Simulation summary

Q: What does HSE06 give for GaSi3C3N [Pm]?
A: The θD from the mean sound velocity is 989.7 K.

Task: estimate the PBEsol result for the intermetallic Mn₂Fe₃ (100) surface [C2/m] (5.7 Å thin film).
Answer: net spin moment 2.1 μB per atom

Task: estimate the r²SCAN-L result for BaPt2CuGa4 [R-3m].
Answer: N(E) within ~0.2 eV of EF 0.418 states/eV per atom

Task: estimate the PBEsol result for Co₃TeO₆ [R3] (remark: not the ground state).
Answer: N(E) within ~0.4 eV of EF 0.870 states/eV per atom and maximum local spin moment 2.556 Bohr magnetons
Experimentally, it has an ordered moment of 2.87 μB (for Co, 1.5 K, neutron powder diffraction).